## monoclinic Ag2CdSnSe2S2 (space group Pm, #6)
r2SCAN meta-GGA results
Γ-point frequency of the computational cell's topmost phonon branch: 290.8 cm^-1
mixing energy relative to Ag2CdSnS4 and Ag2CdSnSe4 in the Pm structure: 11.00 meV per atom

## TaW5 (space group Cmmm), -2.4% uniaxial strain along [001]
HSE06 hybrid DFT results
near-Fermi-level density of states (DOS, window half-width ≈ 0.2 eV): 0.258 states/eV per atom
strain energy: 11.21 meV per atom
applied uniaxial stress (σ > 0 for tension): -9.361 GPa

## tetragonal YNbO4 (space group I41/a), +1.5% uniaxial strain along [001], other dimensions held
HSE06 hybrid DFT results
theoretical lowest direct band-gap energy E_dir: 5.651 eV
measured: unstrained YNbO4 (C2/c): band gap 4.4 eV (transmittance)

## tetragonal Hf8Rh2AgAu (space group I4/mmm, #139)
PET-MAD-S 1.6 (machine-learned potential) results
lowest optical phonon frequency at Γ (imaginary shown as negative): 53.54 cm^-1

## Sc2InF7 (space group Cmmm)
r2SCAN meta-GGA results
mean electronic dielectric constant ε∞: 2.847
direction-averaged n(0): 1.687

## orthorhombic WTiRu2C4 (space group Pmm2, #25)
r2SCAN meta-GGA results
ρ: 10.01 g/cm3
average nearest-neighbor distance: 2.157 Å
cell length a: 2.773 Å
unit cell dimension b: 2.873 Å
c: 10.04 Å
average Ru-site bond length (6 nearest neighbors): 2.171 Å

## tetragonal HgSnBi2 (space group I-42d, #122)
PET-OMat-S (machine-learned potential) results
lowest optical phonon frequency at Γ (imaginary shown as negative): 15.23 cm^-1

## cubic antiperovskite Ca3SnO
GAM results
cell volume per atom: 24 Å^3/atom
measured: volume 22.59 Å³/atom (diffraction)

## orthorhombic Cu2SnS3 (space group Imm2, #44), (001) biaxial strain, ε = -2%
DFT (PBEsol) results
lowest optical phonon frequency at Γ (imaginary shown as negative): 65.25 cm^-1

## trigonal MgCd2S2Te (space group P3m1, #156)
HSE06 hybrid DFT results
theoretical Eg: 1.0 eV

## tetragonal KPbSb (space group P4/nmm, #129)
DFT (PBEsol) results
near-Fermi-level density of states (DOS, window half-width ≈ 0.2 eV): 0.379 states/eV per atom

## Al8P5Sb3 (space group Pm), +2.25% biaxial strain in the (010) plane
r2SCAN meta-GGA results
strain energy: 11.38 meV per atom
direction-averaged in-plane stress σip (positive for tension): 3.380 GPa

## rhombohedral SnPb3SeTe3 (space group R3m, #160)
PBE0-1/3 results
theoretical lowest direct band-gap energy E_dir: 1.510 eV

## AlMoPt6 (space group P4/mmm)
SOGGA results
formation energy per atom: -0.5 eV/atom

## YRuPdSi2 (space group I-4m2)
r2SCAN meta-GGA results
300 K lattice-scattering resistivity in the basal plane: 29.42 μΩ·cm
phonon contribution to the c-axis resistivity at 300 K: 14.55 μΩ·cm
electron-phonon coupling constant λ: 0.376
average distance an electron travels between collisions at 300 K: 8.197 nm

## orthorhombic ReCoB2 (space group Amm2, #38)
DFT (PBEsol) results
transverse wave speed cT in a polycrystalline solid: 3.349 km s⁻¹
Debye temperature from elastic constants: 540.0 K